Computed values

1. SnGe2 (P3m1, trigonal), substitutional silicon on the germanium site (next to 4 Sn), 1 in every 16 substituted: PET-OMat-S (machine-learned potential) substitution energy 0.21 eV
2. CaCu5-type LaNi5: DFT (PBEsol) lattice constant a 4.916 Å, lattice constant c 3.921 Å [observed: a = 5.019, c = 3.981 Å (CaCu5 type)]
3. SiO2 (I41/amd, tetragonal), (100) surface, d_slab = 5.3 Å: DFT (PBEsol) surface energy 1.37 J/m² [observed: SiO2 (amorphous, fused silica): mean surface energy 0.3 J/m² (approximate, solid-vapour)]
4. CdHgSTe (R3m): DFT (PBEsol) bulk modulus 48 GPa
5. Cd2ZnCl6 (C2/m, monoclinic), two-dimensional crystal, number of layers: 1: PBE+D3(BJ) ionization potential 7.91 eV
6. Zn2SeTe (R3m): DFT (PBEsol) lattice constant a 4.142 Å, lattice constant c 20.28 Å, density 5.578 g/cm³, mean distance to the nearest neighbour 2.487 Å, shortest distance between two atoms 2.433 Å
7. WMoO6 (Amm2, orthorhombic), two-dimensional crystal, number of layers: 1: rev-vdW-DF2 cleavage energy 0.29 J/m²
8. ScCu3In2O6 (C2/m, monoclinic): DFT (PBEsol) mean electron mass 0.63 electron masses
9. IrSbTe (Pca21, orthorhombic), (100) surface, d_slab = 16.0 Å: PET-OMat-S (machine-learned potential) surface energy 0.94 J/m²
10. In2Al3As5 (I-4m2, tetragonal), (100) surface, d_slab = 6.2 Å: DFT (PBEsol) ionization potential 5.07 eV
11. CdTeMoO6 (P-421m, tetragonal), two-dimensional crystal, N = 2 layers: HSE06@PBE ionization potential 8.94 eV
12. romarchite (SnO), two-dimensional crystal, number of layers: 1: PBE+D3(BJ) mean distance to the nearest neighbour 2.251 Å, height between the outermost atoms 2.366 Å, lattice constant a 3.829 Å
13. In2ScGaO6 (R3): r2SCAN meta-GGA (remark: doubtful) hole mass (harmonic mean over directions) 1.851 m_e
14. IrPtSi2 (Pmn21, orthorhombic), (100) surface, d_slab = 7.1 Å: DFT (PBE) work function 4.87 eV
15. Sc2S2Se (I-4m2), (100) surface, 3.8 Å film: DFT (PBE) calculated band gap 1.47 eV
16. NbMoSe4 (P-6m2, hexagonal), substitutional vanadium on the molybdenum site, 1 in every 4 substituted: PBE+D3(BJ) substitution energy 0.14 eV
17. Li4Na2HgPb (P4/mmm, tetragonal), neutral sodium antisite on the lead site, 32-atom host supercell, chemical potentials taken from the elemental phases: r2SCAN meta-GGA defect formation energy 1.77 eV
18. Hf4ZnSn (C2/m, monoclinic): DFT (PBEsol) energy of formation -0.26 eV per atom
19. anatase-type SnO2, (001) surface, d_slab = 5.2 Å: LAK ionization potential 6.62 eV [observed: SnO2 (rutile, P42/mnm): ionisation energy 8.5 eV]
20. Mn3Sn, (0001)-oriented slab, roughly 8 Å in thickness, outermost Mn sites occupied by Ti: DFT (PBEsol) net moment 0.46 μB per atom
21. Sr2SeS (P4/mmm, tetragonal), (110) surface, d_slab = 15.5 Å: PET-OMat-S (machine-learned potential) surface energy 0.34 J/m²
22. δ-WN (P-6m2, hexagonal), substitutional niobium on the tungsten site, 1 in every 18 substituted: DFT (PBEsol) substitution energy -2.35 eV
23. Mg3Zn4S6Se (P1, triclinic), neutral zinc vacancy (site 1 of 4), 28-atom host supercell, chemical potentials taken from the elemental phases: DFT (PBEsol) defect formation energy 4.37 eV
24. cubic BAs, (110) surface, d_slab = 15.2 Å: r2SCAN+D3(BJ) ionization potential 5.29 eV